compound	space group	case	experiment	method	result
Ga$_{6}$TeSe$_{2}$S$_{3}$	-	freestanding sheet	-	r²SCAN	a-axis lattice constant 6.484 Å; mean nearest-neighbour distance 2.422 Å; geometric thickness (center to center of the outermost atoms) 4.853 Å; min. Se–1NN distance 2.436 Å; maximum distance from Se to its first-shell neighbors 2.436 Å
tetragonal GaMoAs	I4mm, #107	+1.6% (110) biaxial strain	-	PBEsol	a-axis lattice constant 3.296 Å; lattice constant c 8.464 Å; mass density 8.691 g/cc; mean nearest-neighbour distance 2.644 Å; min. Mo–1NN distance 2.613 Å; maximum distance from Mo to its first-shell neighbors 3.296 Å
monoclinic In$_{3}$PAsSb	Cm, #8	uniaxially strained by +3% along [100]	-	r²SCAN	a-axis lattice constant 14.94 Å; b-axis lattice constant 4.358 Å; lattice constant c 6.153 Å; mass density 5.265 g/cc; mean nearest-neighbour distance 2.637 Å; min. P–1NN distance 2.583 Å
rock-salt ZrN	-	uniaxially strained by +2% along [111]	unstrained ZrN (cubic, Fm-3m): a = 4.574 Å; unstrained ZrN (fcc, Fm-3m): density = 7.09 g/cm³	PBEsol	a-axis lattice constant 4.565 Å; mass density 7.352 g/cc; mean nearest-neighbour distance 2.282 Å; min. N–1NN distance 2.282 Å; maximum distance from N to its first-shell neighbors 2.282 Å; mean transverse strain ε$_{trans}$ -0.574 %
orthorhombic FeGd$_{2}$SbO$_{7}$	Imma, #74	-	-	PBE+U	a-axis lattice constant 7.322 Å; b-axis lattice constant 7.439 Å; lattice constant c 10.40 Å
hexagonal InTe	P6$_{3}$/mmc, #194	uniaxially strained by +0.75% along [11$\bar{2}$0]	unstrained InTe (I4/mcm): density = 6.29 g/cm³ (298 K)	PBE+D3(BJ)	a-axis lattice constant 4.316 Å; lattice constant c 17.55 Å; mass density 5.660 g/cc; mean nearest-neighbour distance 2.825 Å; min. Te–1NN distance 2.860 Å; maximum distance from Te to its first-shell neighbors 2.863 Å
rhombohedral Al$_{2}$YLaO$_{6}$	R32, #155	uniaxially strained by +1.2% along [11$\bar{2}$0]	-	r²SCAN	a-axis lattice constant 5.320 Å; lattice constant c 12.90 Å; mass density 5.905 g/cc; mean nearest-neighbour distance 1.989 Å; mean transverse strain ε$_{trans}$ -0.232 %
β-cristobalite SiO$_{2}$	Fd$\bar{3}$m, #227	-	a = 7.12 Å (β-cristobalite, pseudocubic), density = 2.2 g/cm³ (β-cristobalite)	PBE	a-axis lattice constant 7.461 Å; mass density 1.921 g/cc; mean nearest-neighbour distance 1.615 Å
tetragonal VCuKN$_{2}$	P$\bar{4}$m2, #115	-	-	PBEsol	a-axis lattice constant 3.485 Å; lattice constant c 6.129 Å; mass density 4.051 g/cc; mean nearest-neighbour distance 2.130 Å
cubic Pt$_{4}$ZrY	F$\bar{4}$3m, #216	P = 5 GPa	-	PBEsol	a-axis lattice constant 7.456 Å; mass density 15.39 g/cc; mean nearest-neighbour distance 2.786 Å; min. Zr–1NN distance 3.091 Å; maximum distance from Zr to its first-shell neighbors 3.229 Å; volume strain ε$_{V}$ -2.294 %
RbAu3Se2	P-3m1	-	a = 6.112 Å (single crystal, single-crystal diffraction)	PBEsol	a-axis lattice constant 6.043 Å; mass density 8.208 g/cc; mean nearest-neighbour distance 2.660 Å
rhombohedral BiFeO3	R3c	-0.75% biaxial strain in the (0001) plane	unstrained BiFeO3 (R3c): density = 8.31 g/cm³ (polycrystal, pycnometer); unstrained BiFeO3 (rhombohedral R3c perovskite): a = 5.58, c = 13.9 Å (298 K, hexagonal axes)	PBE	a-axis lattice constant 5.577 Å; lattice constant c 14.09 Å; mass density 8.213 g/cc; mean nearest-neighbour distance 2.022 Å; min. Fe–1NN distance 1.950 Å; maximum distance from Fe to its first-shell neighbors 2.157 Å
inverse spinel SnMg$_{2}$O$_{4}$	Imma, #74	-	SnMg2O4 (Fd-3m): density = 4.74 g/cm³	PBE	a-axis lattice constant 6.119 Å; b-axis lattice constant 6.289 Å; lattice constant c 8.697 Å; mass density 4.591 g/cc; mean nearest-neighbour distance 2.041 Å; minimum distance from Sn to any other atom 2.053 Å
InGaPAs	P3m1	-1% uniaxial strain along [0001]	-	PBEsol	a-axis lattice constant 4.072 Å; lattice constant c 19.95 Å; mass density 5.049 g/cc; mean nearest-neighbour distance 2.447 Å; min. In–1NN distance 2.512 Å; maximum distance from In to its first-shell neighbors 2.621 Å
monoclinic TaBi$_{2}$SbO$_{8}$	Cm, #8	-0.75% (010) biaxial strain	-	PBEsol	a-axis lattice constant 14.86 Å; b-axis lattice constant 3.943 Å; lattice constant c 5.495 Å; mass density 8.757 g/cc; mean nearest-neighbour distance 2.011 Å; min. O–1NN distance 1.891 Å
trigonal ZnHgSSe	P3m1, #156	+1% (11$\bar{2}$0) biaxial strain	-	PBEsol	a-axis lattice constant 4.043 Å; lattice constant c 6.853 Å; mass density 6.520 g/cc; mean nearest-neighbour distance 2.446 Å; min. S–1NN distance 2.410 Å; maximum distance from S to its first-shell neighbors 2.515 Å